MoLi<sub>2</sub>Br<sub>6</sub> [R-3, #148] was studied in HSE12s, where its net magnetic moment μ equals 0.22 Bohr magnetons per atom.
Within EV93, AlLaBr<sub>6</sub> [Fm-3m, #225] is found to have an effective mass of electrons of 0.77 m₀.
Within DFT (r2SCAN), CaBaSe<sub>2</sub> [R-3m, #166] is found to have a bulk modulus B of 44 GPa.
Lu<sub>2</sub>S<sub>2</sub>Se [Immm, #71] was studied in DFT (r2SCAN), where its lattice parameter along the a axis equals 3.923 angstrom, its cell length b equals 5.277 angstrom, its unit-cell parameter c equals 12.38 angstrom, its crystal density equals 6.391 g/cm^3, its mean NN distance equals 2.691 angstrom and its mean bond length at the Se site for 4-fold coordination equals 2.801 angstrom.
MoHf<sub>2</sub>N<sub>3</sub> [Immm, #71] was studied in PET-OMAD-S (machine-learned potential), where its formation energy from the elements equals -1.41 eV atom⁻¹.
Within DFT (r2SCAN), Zn<sub>3</sub>BeS<sub>2</sub>Se<sub>2</sub> [Cmm2, #35] (biaxially strained by +0.5% in the (001) plane) is found to have a ΔE vs. the undeformed cell of 0.315 meV per atom and an average in-plane normal stress (+ tensile, − compressive) of 0.509 GPa.
Ta<sub>2</sub>Sr<sub>2</sub>O<sub>7</sub> [Cmcm, #63] was studied in DFT (PBEsol), where its direction-averaged optical dielectric constant equals 4.517 and its zero-frequency electronic refractive index (directional average) equals 2.125.
Within PET-MAD-S 1.6 (machine-learned potential), Na<sub>2</sub>CsAs [R-3m, #166] is found to have a minimum optical phonon frequency ω<sub>min</sub> at the Γ point (imaginary modes negative) of 36.29 cm⁻¹.
Within DFT (r2SCAN), B3PAsSb [P3m1] (at 8 GPa) is found to have a ΔV/V<sub>0</sub> of -5.264 %.
As measured, Mg3N2 (Ia-3) has a formation enthalpy of -116 kcal/mol, or -1.006 eV/atom (298 K). anti-B-sesquioxide-type Mg<sub>3</sub>N<sub>2</sub> [C2/m, #12] was studied in PET-MAD-S 1.6 (machine-learned potential), where its formation energy from the elements equals -0.86 eV atom⁻¹.
Experimentally, unstrained Pt3V (Pm-3m) has a volume of 14.59 Å³/atom (diffraction). L12 Pt<sub>3</sub>V (uniaxial [001] strain of -3%) was studied in r2SCAN+rVV10, where its volume equals 14.6 Å^3/atom.
Experimentally, GaN (F-43m) has a band gap of 3.23 eV (cubic, 300 K). Within TASK, zinc-blende GaN [F-43m] is found to have a calculated lowest direct band-gap energy E<sub>dir</sub> of 2.747 eV.
V<sub>2</sub>Nb<sub>3</sub>HfN<sub>6</sub> [P3m1, #156] was studied in DFT (PBEsol), where its elastic stiffness coefficient c<sub>33</sub> equals 656.5 GPa, its elastic stiffness coefficient c<sub>44</sub> equals 165.4 GPa, its Hill-averaged Poisson ratio equals 0.256, its polycrystalline longitudinal sound velocity equals 8.015 km s⁻¹, its polycrystalline transverse sound velocity equals 4.590 km s⁻¹ and its θ<sub>D</sub> from the mean sound velocity equals 706.4 K.
Within DFT (PBEsol), SnInCu<sub>2</sub>Ni<sub>2</sub> [I4mm, #107] is found to have a minimum optical phonon frequency ω<sub>min</sub> at the Γ point (imaginary modes negative) of 92.54 cm⁻¹.
Within DFT (r2SCAN), Hg5Se4Te [R3m] (on the lattice of Cd5Se4Te) is found to have a mean NN distance of 2.671 angstrom and a mean distance between the mercury site and the 4 closest atoms of 2.694 angstrom.
Within TM, TiGeSi [F222, #22] is found to have a DOS near E<sub>F</sub> (about ±0.2 eV) of 0.366 states/eV per atom.